When M'-YTaO4 (space group P2/c) (-1% uniaxial strain along [010]) is calculated with DFT-PBEsol (remark: doubtful: the k-points may have missed a band edge, or a crossing of bands), the conduction-band effective mass is 1.73 m₀. When tetragonal TlGaAs2 (space group P4/mmm, tetragonal) is calculated with DFT-PBEsol (remark: without LO-TO splitting), the maximum zone-center phonon frequency (no LO-TO splitting) is 140 cm-1. Experimentally, MnCoP (Pnma) has a saturation moment per atom of 1 μB (approximate). We ran DFT-PBE on hexagonal MnCoP (space group P-62m, hexagonal) and found that its net magnetic moment μ is 1.0 μB per atom. When tetragonal MnFe3 (space group P4/mmm, tetragonal) (+2% (100) biaxial strain) is calculated with DFT-PBEsol, the net magnetic moment μ is 1.8 μB per atom. We ran DFT-PBE on Ni3Au2Cd3 (space group Pmmm) (+1.6% biaxial strain in the (001) plane, other dimensions held) and found that its mean nearest-neighbour distance is 2.774 Å, its min. Ni–1NN distance is 2.739 Å and its maximum distance from Ni to its first-shell neighbors is 2.975 Å. We ran hybrid DFT (HSE06) on ScGaN2 (space group P3m1) (on the lattice of InGaN2) and found that its theoretical E_g is 2.8 eV. When hexagonal BaLaZn2Ge2 (space group P-6m2, hexagonal) is calculated with DFT-PBE, the ρ_calc is 5.933 g/cm³, the mean nearest-neighbour distance is 2.814 Å, the lattice constant a is 4.381 Å, the unit-cell edge length c is 9.301 Å and the La-site bond length averaged over the 12 nearest neighbours is 3.272 Å. We ran DFT-PBE on orthorhombic Ti2SnO (space group Cmmm, orthorhombic) and found that its electronic DOS in a window of about ±0.2 eV centered on the Fermi energy is 0.388 states/eV per atom and its avg. Fermi velocity v_F is 3.797 10⁵ m/s. We ran DFT (r2SCAN) on VRu2TaO8 (space group Cmm2) and found that its atomic volume is 11 Å^3/atom. When Hg4MgSeTe4 (space group R3m) is calculated with DFT-PBEsol, the ΔH_f is -0.3 eV atom⁻¹. In experiments on unstrained CsBr (CsCl type, Pm-3m), the band gap is 7.3 eV (mostly low-temperature values). We ran GW (G0W0 from PBE) on cubic CsBr (space group Pm-3m, cubic) (in the TlBr lattice) and found that its theoretical E_g is 6.7 eV. When triclinic SnSiGeO6 (space group P1, triclinic) is calculated with DFT (LDA), the theoretical direct band gap is 3.005 eV. When monoclinic Rb4K2Co2O5 (space group C2/m, monoclinic) is calculated with PBE+U, the net magnetic moment μ is 0.0 μB per atom. When cubic SrSnO3 (space group Pm-3m, cubic) is calculated with LAK (remark: doubtful), the hole effective mass (harmonic mean over directions) is 1.060 m₀. When Ga2Al2PAs3 (space group Cm) is calculated with PBE+D4, the conduction-band effective mass is 0.09 m₀. When YGaN2 (space group R-3m) is calculated with DFT (r2SCAN), the conduction-band effective mass is 0.44 m₀. When orthorhombic CoCu (space group Cmmm, orthorhombic) (pressure: 20 GPa) is calculated with DFT (LDA), the electronic DOS in a window of about ±0.2 eV centered on the Fermi energy is 0.951 states/eV per atom, the avg. Fermi velocity v_F is 3.371 10⁵ m/s, the spin polarization near the Fermi level is -66.45 % and the largest single-site spin moment (m_max) is 1.552 Bohr magnetons. When orthorhombic NbRuCo (space group Imma, orthorhombic) is calculated with AM05, the electronic DOS in a window of about ±0.2 eV centered on the Fermi energy is 1.352 states/eV per atom. When rhombohedral HgZnSeTe (space group R3m, rhombohedral) is calculated with DFT-PBE (remark: doubtful), the modulus of rigidity (Hill average) is 17.29 GPa, the aggregate Young's modulus Y (VRH) is 45.70 GPa, the c11 is 68.78 GPa, the c12 is 31.44 GPa, the c13 is 26.65 GPa and the c33 is 78.04 GPa. We ran rev-vdW-DF2 on monoclinic MgSnZn2O4 (space group Cm, monoclinic) and found that its atomic volume is 13 Å^3/atom. We ran DFT-PBEsol on MgZnSiGeO6 (space group R3) (+1.5% biaxial strain in the (0001) plane) (remark: doubtful) and found that its hole effective mass (harmonic mean over directions) is 3.247 m₀. When a sheet of PtSSe is calculated with DFT-PBEsol (remark: doubtful), the IP is 5.6 eV. Experimentally, unstrained Cu (Fm-3m) has a volume of 11.60 Å³/atom (diffraction). We ran EAM (force field) on Cu (space group Fm-3m) (-0.8% uniaxial strain along [110]) and found that its atomic volume is 12 Å^3/atom. We ran DFT (LDA) on orthorhombic TlGaPAs (space group Pmm2, orthorhombic) (ε_[001] = +2%, uniaxial) (remark: without LO-TO splitting) and found that its maximum zone-center phonon frequency (no LO-TO splitting) is 328 cm-1.